DFT results

orthorhombic CdZnF4 [Cmmm, no. 65] | HSE06 hybrid DFT | calculated direct gap E_g,dir: 5.314 eV
tetragonal Cd5Se2Te3 [I-4m2, no. 119], applied [110]–[001] shear of +2.4% | HSE06 hybrid DFT | calculated direct gap E_g,dir: 1.392 eV
rhombohedral Li2BiNbO6 [R-3, no. 148], at a pressure of 2 GPa | DFT (PBEsol) | calculated direct gap E_g,dir: 1.603 eV
rock-salt AgBr [Fm-3m], -0.5% biaxial strain in the (111) plane | HSE06 hybrid DFT | calculated direct gap E_g,dir: 3.990 eV [expt.: unstrained AgBr (phase not stated): smallest direct gap = 4.44 eV (4.2 K, exciton peak plus binding energy, optical absorption)]
orthorhombic NaLiCrO4 [Cmcm, no. 63] | DFT (PBEsol) | calculated direct gap E_g,dir: 2.668 eV
orthorhombic GaBN2 [Aem2, no. 39] | HSE06@PBE | calculated direct gap E_g,dir: 4.556 eV
LaLuGeI2, sheet | HSE03 | calculated direct gap E_g,dir: 0.806 eV
AlB2N3 [Imm2], +1.5% shear strain between [010] and [001] | HSE06@PBE | calculated direct gap E_g,dir: 4.726 eV
trigonal Ca2SbI [P3m1, no. 156] | SCAN | calculated direct gap E_g,dir: 2.244 eV
MgCdSn2O6 [R3], at 9 GPa | DFT (PBEsol) | calculated direct gap E_g,dir: 1.901 eV
tetragonal Hf2ZrSnS8 [P-42m, no. 111], at a pressure of 5 GPa | RPBE | calculated direct gap E_g,dir: 0.865 eV
orthorhombic RbLaZr2O6 [Amm2, no. 38] | HSE06@PBE | calculated direct gap E_g,dir: 5.521 eV
B1 caesium iodide | DFT-LDA | calculated direct gap E_g,dir: 3.843 eV [expt.: CsI (B2 (CsCl-type), Pm-3m): band gap = 6.3 eV]
monoclinic WMo3S4Se4 [Cm, no. 8], uniaxially strained by +3% along [001] | GFN1-xTB (tight binding) | calculated direct gap E_g,dir: 1.252 eV
tetragonal Ba2TiSnO6 [P4/mmm, no. 123], uniaxially strained by +4.5% along [110], zero transverse strain | HSE06 hybrid DFT | calculated direct gap E_g,dir: 3.054 eV
Cd5S3Se2 [R3m], -1.5% biaxial strain in the (11-20) plane | PBE+D3 | calculated direct gap E_g,dir: 0.744 eV
trigonal InAlN2 [P3m1, no. 156], (0001) in-plane biaxial strain of -1% | GW (G0W0 from PBE) | calculated direct gap E_g,dir: 1.677 eV [expt.: Al0.5In0.5N (alloy, wurtzite, P63mc): optical gap = 2.56 eV (film, sputtered on sapphire, degenerate n-type 10^20-10^21 cm-3, Burstein-Moss shifted)]
Zn8S7Se [P3m1], at 20 GPa | HSE06@PBE | calculated direct gap E_g,dir: 3.556 eV
hexagonal InAlO3 [P63/mmc, no. 194], at a pressure of 1.5 GPa | HSE06@PBE | calculated direct gap E_g,dir: 4.397 eV
monoclinic CuInF4 [C2/m, no. 12] | DFT (PBEsol) (remark: doubtful: the gap is so narrow that the bands may be crossed or inverted) | calculated direct gap E_g,dir: 0.185 eV
cubic potassium metatantalate, (001) in-plane biaxial strain of +1% | GW (G0W0 from PBE) | calculated direct gap E_g,dir: 3.781 eV [expt.: unstrained KTaO3 (Pm-3m): smallest direct gap = 4.35 eV (single crystal, spectroscopic ellipsometry)]
InGa3O6 [Cm], at 9 GPa | HSE06@PBE | calculated direct gap E_g,dir: 3.770 eV [expt.: In0.5Ga1.5O3 (alloy, monoclinic beta-Ga2O3 type (dominant), C2/m): band gap = 4.55 eV (film)]
alpha-bismuth(III) fluoride | GLLB-SC | calculated direct gap E_g,dir: 7.769 eV
anatase-type SnO2 [I41/amd] | RPBE | calculated direct gap E_g,dir: 1.640 eV [expt.: SnO2 (P42/mnm): band gap = 3.6 eV (n-type)]
InTaO4 [P2/c], on the lattice of GdTaO4 | HSE03 | calculated direct gap E_g,dir: 4.217 eV
beta-MgCl2 [P-3m1] | DFT-LDA | calculated direct gap E_g,dir: 5.153 eV [expt.: MgCl2 (R-3m): band gap = 9.2 eV]
rhombohedral Li2TaNbS6 [R3, no. 146] | r2SCAN meta-GGA | calculated direct gap E_g,dir: 1.104 eV
Sr2ZrTiO6 [P4/mmm], on the lattice of Ba2ZrTiO6 | DFT-LDA | calculated direct gap E_g,dir: 1.986 eV
orthorhombic Ga2SiO5 [Pnma, no. 62] | HSE06@PBE | calculated direct gap E_g,dir: 5.039 eV
trigonal GeSi2 [P3m1, no. 156], uniaxially strained by +2% along [0001] | GW (G0W0 from PBE) | calculated direct gap E_g,dir: 1.825 eV
orthorhombic Pb2HfSnO6 [Amm2, no. 38] | DFT (PBE) | calculated direct gap E_g,dir: 2.245 eV
triclinic NaLiLa2Ti4O12 [P1, no. 1] | HSE06 hybrid DFT | calculated direct gap E_g,dir: 3.818 eV